orthorhombic RbGd2CuSe4 (space group No. 63)
functional: r²SCAN
average volume per atom: 27 A^3/atom
experimental value: volume 26.63 Å³/atom (diffraction)